Simulation summary

Crystal; Space group; Case; Method; Remark; Result; expt.
Zn4CdMgTe6; P3m1; -; r²SCAN; -; calculated Eg^dir 1.464 eV; -
LiH4PCO3; P2_1/c; uniaxial strain ∥ [010]: +2.4%, transverse dimensions constant; r2SCAN+D3(BJ); -; calculated Eg^dir 6.617 eV; -
Ga2Se2Te; I41md; -1% biaxial strain in the (100) plane; DD-PBE0; -; calculated Eg^dir 2.604 eV; -
Zn4MgSTe4; I-4m2; uniaxial strain ∥ [110]: +4.5%, transverse dimensions constant; GGA-PBEsol; -; calculated Eg^dir 1.072 eV; -
ZnKAs; P6_3/mmc; -; HSE; -; "calculated Eg^dir 1.093 eV; harmonic average of the effective mass of holes over crystal directions 0.155 mₑ"; -
Au4Li3NaBr8; R-3m; (0001) biaxial strain, ε∥ = +2.4%, ε⊥ = 0; HSE; -; "calculated Eg^dir 4.045 eV; strain energy Es 2.091 meV per atom; average in-plane stress (tensile positive) 0.508 GPa"; -
BiSb3S2Se2Te2; Cm; -; B3LYP; -; calculated Eg^dir 0.470 eV; -
AlGa4AsSb4; Imm2; -; HSE; -; calculated Eg^dir 0.924 eV; -
CuK4RbAs2; R-3m; with the lattice vectors of RbK4CuSb2; HSE; -; "calculated Eg^dir 0.919 eV; arithmetic mean of the Voigt and Reuss shear moduli 3.59 GPa; Hill Young's modulus EH 8.89 GPa; C33 6.20 GPa; C44 2.45 GPa; Poisson's ratio (Voigt–Reuss–Hill average) 0.239"; -
ZnGaInO4; R3m; -; WC; -; calculated Eg^dir 1.127 eV; ZnGaInO4 (R-3m): band gap = 3.27 eV (powder, optical gap)
GaAlAg2Se4; I-4; under biaxial strain of +0.8% in the (001) plane; r²SCAN; -; calculated Eg^dir 1.274 eV; -
Nb2TaSr4LiO12; I4/mmm; -; GGA-PBEsol; -; calculated Eg^dir 2.680 eV; -
Cd4Hg2S3Se3; P3m1; -; GGA-PBEsol; doubtful: the gap is so narrow that the bands may be crossed or inverted; calculated Eg^dir 0.049 eV; -
Ag2CeK2S4; C2/m; -; HSE; -; calculated Eg^dir 1.686 eV; -
Ga2CdZn3N2O4; P1; -; GGA-PBEsol; -; calculated Eg^dir 0.753 eV; -
Al4In2As3P3; P3m1; -; revPBE0; -; calculated Eg^dir 2.639 eV; -